Computed values

Ag7Cu [I4/mmm] by r²SCAN (remark: without LO-TO splitting) => highest Γ-point phonon frequency 176 cm^-1
Y4PdAu2Zn intermetallic [R-3m, No. 166], -2% [11-20] uniaxial strain by r²SCAN => V/N 22 Å^3/atom
Sr5Ba [P4/mmm] by r2SCAN-L => electronic DOS in a window of about ±0.2 eV centered on the Fermi energy 1.449 states/eV per atom
Co2NiRuAl4 [Pmm2] by MACE-MPA-0 (machine-learned potential) => minimum optical phonon frequency ω_min at the Γ point (imaginary modes negative) 121.0 cm^-1
Ti4Co2AuIn4 intermetallic [P2/m, No. 10] by r²SCAN => volumetric mass density 8.347 g/cm^3, average nearest-neighbor distance 2.585 Å, cell length a 7.162 Å, unit cell dimension b 3.087 Å, c lattice constant 8.723 Å, conventional-cell β 95.15 °
Au5Al intermetallic [P4/mmm, No. 123], (001) in-plane biaxial strain of -0.8% by HSE06 (remark: doubtful: it relaxed to a cell whose proportions differ from the given one's by over 8%) => computed energy band gap 0.0 eV
barium copper bismuth antimonide BaCu2BiSb [Pmmn, No. 59] by r²SCAN => volumetric mass density 8.022 g/cm^3, average nearest-neighbor distance 2.840 Å, cell length a 4.749 Å, unit cell dimension b 4.762 Å, c lattice constant 10.89 Å, average first-shell bond length around the Cu site 2.864 Å
Eu2H3Cl [P-3m1], +2.4% biaxial strain in the (0001) plane, other dimensions held by HISS => net magnetization 2.3 Bohr magnetons per atom
Sr2CuO3 (distrontium copper trioxide) [Immm, No. 71], (100) in-plane biaxial strain of +1.5% by r²SCAN => electronic DOS in a window of about ±0.2 eV centered on the Fermi energy 0.119 states/eV per atom, energy difference ΔE with respect to the unstrained lattice 5.010 meV per atom, ⟨σ∥⟩ (tension positive) 3.826 GPa
TiW2Mn intermetallic [P4/nmm, No. 129], (001) in-plane biaxial strain of +1.2% by vdW-DF => computed energy band gap 0.0 eV
wolframite-type magnesium wolframate, -1.5% [010] uniaxial strain by PBEsol => electron effective mass 2.49 mₑ
PtCd4 intermetallic [Ccce, No. 68] by rev-vdW-DF2 => electronic DOS in a window of about ±0.2 eV centered on the Fermi energy 0.401 states/eV per atom
Fe3Co3Pd2 intermetallic [Fmmm, No. 69] by PBEsol => heat of formation 0.0 eV atom⁻¹
Mg2Pd2Ga intermetallic [Immm, No. 71] by PBEsol => heat of formation -0.6 eV atom⁻¹
Cu2SnS2Te [Imm2, No. 44] by PBEsol => cell length a 3.990 Å, unit cell dimension b 11.81 Å, c lattice constant 5.602 Å, volumetric mass density 5.504 g/cm^3, average nearest-neighbor distance 2.356 Å
Mg2GaN [R-3m] by PET-OMat-S (machine-learned potential) => heat of formation -0.5 eV atom⁻¹
C7H5ClO2 [P2_1, No. 4] by DD-r2SCANH => computed minimum direct energy gap 4.527 eV
scandium bismuth sulfide ScBiS3 [R3c, No. 161], (0001) in-plane biaxial strain of -1% by HSE06 => V/N 24 Å^3/atom
Sc4PdAg2Ga [R-3m] by PBEsol => minimum optical phonon frequency ω_min at the Γ point (imaginary modes negative) 58.63 cm^-1
Fe2AgIn3 intermetallic [P4/mmm, No. 123] by LDA (VWN) => net magnetization 0.6 Bohr magnetons per atom
SiN2 [Pa-3, No. 205], (001) in-plane biaxial strain of +1.2% by SCAN+rVV10 => V/N 7 Å^3/atom
Sr2PbO4 (strontium orthoplumbate) [P2_1/c, No. 14] by PBEsol (remark: doubtful: two programs disagree under PBEsol) => hole conductivity effective mass (directional harmonic mean) 4.535 mₑ
Hf4Fe3Rh intermetallic [P4/mmm, No. 123] by vdW-DF-cx => electronic DOS in a window of about ±0.2 eV centered on the Fermi energy 0.597 states/eV per atom, maximum local spin moment 0.484 μB
CoNiCu intermetallic [P3m1, No. 156], at p = 12 GPa by rSCAN => electronic DOS in a window of about ±0.2 eV centered on the Fermi energy 0.905 states/eV per atom, average vF 3.553 10⁵ m/s, degree of spin polarisation around EF -69.27 %, maximum local spin moment 1.897 μB
iridium copper sulfide IrCuS4 [Cmmm, No. 65] by r2SCAN+rVV10 => electronic DOS in a window of about ±0.2 eV centered on the Fermi energy 0.869 states/eV per atom
La3Cu2Zn4 intermetallic [C2/m, No. 12] by r2SCAN+D3(BJ)-ATM => heat of formation -0.3 eV atom⁻¹
RuAu7 intermetallic [Fm-3m, No. 225] by PET-OMat-S (machine-learned potential) => longitudinal wave velocity of the polycrystalline aggregate 3.162 km/s, transverse elastic wave velocity in the polycrystal 1.084 km/s, Debye temperature from elastic constants 141.6 K
PbSe (lead monoselenide) [I4/mmm, No. 139] by rev-vdW-DF2 => V/N 29 Å^3/atom; vs measured: PbSe (Fm-3m): volume = 28.45 Å³/atom (120 K, diffraction)
LiO2Br [P4_2/ncm, No. 138], (001) in-plane biaxial strain of +2.4% by rev-vdW-DF2 => V/N 14 Å^3/atom
TiNbCo5Ni intermetallic [Pmm2, No. 25] by PET-OMat-S (machine-learned potential) => V/N 12 Å^3/atom
MgZrIrRh [P-42m] by PBEsol => V/N 16 Å^3/atom
Sc8BiSbTe6 [Fmm2, No. 42], -1% [010] uniaxial strain by HSE06 => computed energy band gap 0.0 eV